{"compound": "Pt2TiS2Se4", "space_group": "P-3m1", "system": "(0001) plane strained biaxially by +2%", "method": "r2SCAN+D3(BJ)", "cell volume per atom [Å³ per atom]": 21}
{"compound": "L12 Fe3Ge", "system": "-2% uniaxial strain parallel to [001]", "method": "MACE-MPA-0 (machine-learned potential)", "cell volume per atom [Å³ per atom]": 12, "measured": "unstrained Fe3Ge (P63/mmc): volume 12.21 Å³/atom (diffraction)"}
{"compound": "Pt2IrSi4", "space_group": "C2/m", "method": "PET-OMAD-S (machine-learned potential)", "cell volume per atom [Å³ per atom]": 15}
{"compound": "AlCoFe2C", "space_group": "P4/mmm", "system": "external pressure of 1.5 GPa", "method": "LDA", "remark": "doubtful", "cell volume per atom [Å³ per atom]": 10}
{"compound": "NbMnSr2O6", "space_group": "Fm-3m", "system": "initial space group I4/mmm", "method": "r2SCAN", "remark": "doubtful: the cell's symmetry or starting geometry may have kept it from a lower structure", "cell volume per atom [Å³ per atom]": 12}
{"compound": "Rb2GeSb2", "space_group": "Ibam", "method": "r2SCAN", "cell volume per atom [Å³ per atom]": 41}
{"compound": "Pd4Os3", "space_group": "C2/m", "method": "BEEF-vdW", "cell volume per atom [Å³ per atom]": 15}
{"compound": "Fe6Mn5Si", "space_group": "Immm", "method": "r2SCAN", "cell volume per atom [Å³ per atom]": 11}
{"compound": "Zr3CuN", "space_group": "Cmcm", "method": "PET-MAD-S 1.6 (machine-learned potential)", "cell volume per atom [Å³ per atom]": 17}
{"compound": "ZrNiGeAs", "space_group": "P4/nmm", "method": "MACE-MPA-0 (machine-learned potential)", "cell volume per atom [Å³ per atom]": 16}
{"compound": "Na3SiH7", "space_group": "P4/mbm", "method": "r2SCAN", "cell volume per atom [Å³ per atom]": 10}
{"compound": "CoTa7", "space_group": "I4/mmm", "method": "PET-OMat-S (machine-learned potential)", "cell volume per atom [Å³ per atom]": 17}
{"compound": "zircon-type VLuO4", "space_group": "I41/amd", "method": "r2SCAN", "cell volume per atom [Å³ per atom]": 13, "measured": "volume 12.80 Å³/atom (298 K, diffraction)"}
{"compound": "c-TiS2", "system": "(110) plane strained biaxially by +1%", "method": "LDA", "cell volume per atom [Å³ per atom]": 18, "measured": "unstrained TiS2 (C2/m): volume 39.12 Å³/atom (diffraction)"}
{"compound": "Sn3Ni12Cr", "space_group": "P4/mmm", "method": "SevenNet-l3i5 (machine-learned potential)", "cell volume per atom [Å³ per atom]": 12}
{"compound": "RbCs2AsF6", "space_group": "Fm-3m", "system": "(110) plane strained biaxially by +1.2%", "method": "r2SCAN", "cell volume per atom [Å³ per atom]": 21}